Computed values

crystal, symmetry, case, theory, remark, result, experiment
Nb2Ta2HfSi5, "R3m, No. 160", -, GGA-PBE, -, density of states within about 0.2 eV of the Fermi level 0.550 states/eV per atom, -
La2AlNiO6, P4/mmm, +1% biaxial strain in the (001) plane, GGA-PBEsol, doubtful, density of states within about 0.2 eV of the Fermi level 0.098 states/eV per atom; spin polarisation near the Fermi level 0.42 %; largest spin moment on one atom 0.143 μB, -
Ti3C2F, "P-4m2, No. 115", "[100], [001] shear strain component = +1.12%", GGA-PBE, -, density of states within about 0.2 eV of the Fermi level 0.829 states/eV per atom; energy relative to the unstrained cell 0.197 meV/atom; shear stress 0.478 GPa, -
HfAlB4, Pmmm, -, GGA-PBE, -, density of states within about 0.2 eV of the Fermi level 0.145 states/eV per atom, -
MoTiSe2S2, "P-6m2, No. 187", -1% (0001) biaxial strain, LDA, -, density of states within about 0.2 eV of the Fermi level 0.259 states/eV per atom, -
In2PBi, "R3m, No. 160", -, LAK, -, density of states within about 0.2 eV of the Fermi level 0.114 states/eV per atom, -
NbHfSeSTe2, -, "2D sheet, uniaxial strain of +4.8% in the sheet plane, transverse to the shortest primitive vector", LDA, doubtful, density of states within about 0.2 eV of the Fermi level 0.635 states/eV per atom, -
Mo2TiZrSi4, "Pmm2, No. 25", -2% [001] uniaxial strain, LDA (VWN), -, density of states within about 0.2 eV of the Fermi level 0.586 states/eV per atom, -
FeAl, Pm-3m, -, revPBE, -, density of states within about 0.2 eV of the Fermi level 1.143 states/eV per atom; mean Fermi velocity 2.974 10⁵ m/s; spin polarisation near the Fermi level -77.56 %; largest spin moment on one atom 0.758 μB, ordered moment 0 μB (for Fe)
HgCsBr3, "Pm-3m, No. 221", under 0.5 GPa pressure, PBE+D3, -, density of states within about 0.2 eV of the Fermi level 0.144 states/eV per atom, -
hcp Mg, -, -, RPBE, -, "density of states within about 0.2 eV of the Fermi level 0.439 states/eV per atom; mean Fermi velocity 9.159 10⁵ m/s; Drude plasma energy (mean over directions) 7.600 eV; Drude plasma energy (in the basal plane) 7.402 eV; Drude plasma energy (along c) 7.981 eV; resistivity times mean free path, ρλ (mean over directions) 9.684 10⁻¹⁶ Ω m²", -
Ni2Pt3CoSi3, "P3m1, No. 156", -, TPSS, -, density of states within about 0.2 eV of the Fermi level 0.436 states/eV per atom, -
Pt2Si3, "P6_3/mmc, No. 194", +0.8% (0001) biaxial strain, GGA-PBEsol, -, density of states within about 0.2 eV of the Fermi level 0.311 states/eV per atom, -
hcp Ag, P63/mmc, -, r²SCAN, -, density of states within about 0.2 eV of the Fermi level 0.273 states/eV per atom; mean Fermi velocity 13.98 10⁵ m/s, -
SnInAg6, "P4/mmm, No. 123", -, BLYP, doubtful, density of states within about 0.2 eV of the Fermi level 0.358 states/eV per atom, -
LuNi2Ga2C, I4/mmm, -, PW91, -, density of states within about 0.2 eV of the Fermi level 0.460 states/eV per atom, -